Calculated properties

Hf2Co2SnTe in P-4m2
functional: r2SCAN+rVV10
K0: 152 GPa

LiMg4MnTi18N24 in Immm
functional: r2SCAN
K0: 257 GPa

SrCaN in R3m
functional: r2SCAN
K0: 31 GPa

Ta2O3F3 in R-3m
functional: r2SCAN
K0: 165 GPa

Y2SnS4 in R-3m
functional: r2SCAN
K0: 25 GPa

luberoite (Pt5Se4)
functional: r2SCAN
K0: 144 GPa

TbCoIn5 in P4/mmm
functional: r2SCAN
K0: 78 GPa

CdInPSe in R3m
functional: r2SCAN
K0: 59 GPa

V3Co2PN in Fd-3m
functional: PBEsol
K0: 291 GPa

MoOsB4 in Pmma
functional: r2SCAN
K0: 327 GPa

GeNb9O9Cl20F in Cm
functional: r2SCAN+D4
K0: 27 GPa

Y2Cu3Zn14 in R-3m
functional: r2SCAN
K0: 103 GPa

HfTi3N5 in Cmcm
functional: r2SCAN
K0: 268 GPa

TaCu3Po4 in P-43m
functional: r2SCAN
K0: 32 GPa

Bi2SiO5 in Cmc2_1
functional: r2SCAN
K0: 75 GPa
measured: Bi2SiO5 (monoclinic ferroelectric, Cc): bulk modulus = 69 GPa (300 K, high-pressure synchrotron powder XRD)

Ba2CrOsO6 in Fm-3m
functional: r2SCAN
K0: 175 GPa

Al4SiO8 in C2/m
functional: r2SCAN
K0: 204 GPa
measured: Al4SiO8 (mullite, Pbam): bulk modulus = 167.5 GPa (single crystal, 298 K, derived from single-crystal elastic constants, resonant ultrasound spectroscopy)

LaCuW2O8 in P-1
functional: r2SCAN
K0: 94 GPa

NbO2 in C2/m
functional: r2SCAN
K0: 181 GPa
measured: NbO2 (I41/a): bulk modulus = 235 GPa

CaMgB4 in P6/mmm
functional: r2SCAN
K0: 137 GPa

RbTlCdS3 in Cc
functional: r2SCAN+rVV10
K0: 31 GPa

AgCuIn2S4 in R3m
functional: r2SCAN
K0: 76 GPa

Mg2NbO2F3 in P2/m
functional: r2SCAN
K0: 125 GPa

K4MgBi2 in R-3m
functional: r2SCAN
K0: 12 GPa

Nb5BeSi2 in I4/mcm
functional: PBEsol
K0: 198 GPa

Pr4BiPdSe3 in Amm2
functional: r2SCAN+rVV10
K0: 75 GPa

PbBi2Se4 in R-3m
functional: r2SCAN+rVV10
K0: 37 GPa

LiDy2NbO6 in R3
functional: r2SCAN
K0: 60 GPa

Ru2BeSi in Fm-3m
functional: r2SCAN
K0: 269 GPa

NiSi3P4 in Pmc2_1
functional: r2SCAN
K0: 116 GPa

Ag2Mg5Cd3I18 in P321
functional: r2SCAN+rVV10
K0: 19 GPa

Sc6C2O2N in C2/m
functional: r2SCAN
K0: 153 GPa